According to DFT-r2SCAN, CrNbN in P4/nmm, #129 (biaxially strained by -0.5% in the (001) plane) has a density of states within about 0.2 eV of the Fermi level of 0.351 states/eV per atom, an energy relative to the unstrained cell of 1.291 meV/atom and a mean in-plane stress, positive in tension of -3.773 GPa.
According to DFT-PBEsol, rhombohedral Bi in R-3m (-1.5% biaxial strain in the (0001) plane) has a density of states within about 0.2 eV of the Fermi level of 0.117 states/eV per atom, an energy relative to the unstrained cell of 3.705 meV/atom and a mean in-plane stress, positive in tension of -1.139 GPa.
According to DFT-PBEsol, Pd₅CoFe₂ in P4/mmm, #123 ((100) plane strained biaxially by +1.5%, remaining dimensions unchanged) has a density of states within about 0.2 eV of the Fermi level of 0.725 states/eV per atom, a spin polarisation near the Fermi level of -56.48 %, a largest spin moment on one atom of 3.144 μB and a mean in-plane stress, positive in tension of 6.434 GPa.
According to DFT-PBEsol, Cd₂PH in P-6m2, #187 (6 GPa) has a density of states within about 0.2 eV of the Fermi level of 0.088 states/eV per atom.
According to RPBE, GaCoCr₂ in Fm-3m, #225 (4.5 GPa) has a density of states within about 0.2 eV of the Fermi level of 1.134 states/eV per atom, a mean Fermi velocity of 1.829 10⁵ m/s, a spin polarisation near the Fermi level of 64.12 % and a largest spin moment on one atom of 2.299 μB.
At the DFT-PBEsol level, Ni₂CoIrSi₄ in Pm, #6 ((001) plane strained biaxially by +2.4%, remaining dimensions unchanged) shows a density of states within about 0.2 eV of the Fermi level of 0.364 states/eV per atom, an energy relative to the unstrained cell of 19.24 meV/atom and a mean in-plane stress, positive in tension of 9.979 GPa.
According to DFT-PBE, SbTe in P6₃/mmc, #194 (starting model isostructural with NiAs) has a density of states within about 0.2 eV of the Fermi level of 0.521 states/eV per atom and a mean Fermi velocity of 9.429 10⁵ m/s.
At the DFT-PBEsol level, HfLiGe in I4/mmm shows a density of states within about 0.2 eV of the Fermi level of 0.357 states/eV per atom.
According to WC, Fe₄KCsAs₄ in Cmmm, #65 has a density of states within about 0.2 eV of the Fermi level of 0.841 states/eV per atom, a spin polarisation near the Fermi level of -66.03 % and a largest spin moment on one atom of 0.887 μB.
According to LAK, Mo₃LiS₆ in P-3m1, #164 has a density of states within about 0.2 eV of the Fermi level of 0.523 states/eV per atom.
At the WC level, Si₄GeC₃ in P-43m, #215 (remark: doubtful) shows a density of states within about 0.2 eV of the Fermi level of 0.112 states/eV per atom.
At the DFT-PBEsol level, antifluorite Ir₂P shows a density of states within about 0.2 eV of the Fermi level of 0.312 states/eV per atom and a mean Fermi velocity of 9.656 10⁵ m/s.
According to DFT-PBEsol, Ga₃Au in Pm-3n, #223 (5 GPa) (remark: doubtful) has a density of states within about 0.2 eV of the Fermi level of 0.385 states/eV per atom.
At the DFT-PBE level, Mg₆As₃Bi in R-3m, #166 ((0001) plane strained biaxially by +1.5%, remaining dimensions unchanged) shows a density of states within about 0.2 eV of the Fermi level of 0.210 states/eV per atom.
At the DFT-PBEsol level, SnAuMgLi in F-43m, #216 shows a density of states within about 0.2 eV of the Fermi level of 0.179 states/eV per atom.
Experiment gives Ni (Fm-3m) an ordered moment of 0.6 μB (for Ni, reduced to saturation at 0 K). According to WC, Ni in Fm-3m, #225 has a density of states within about 0.2 eV of the Fermi level of 1.637 states/eV per atom, a mean Fermi velocity of 2.884 10⁵ m/s, a spin polarisation near the Fermi level of -78.75 % and a largest spin moment on one atom of 0.623 μB.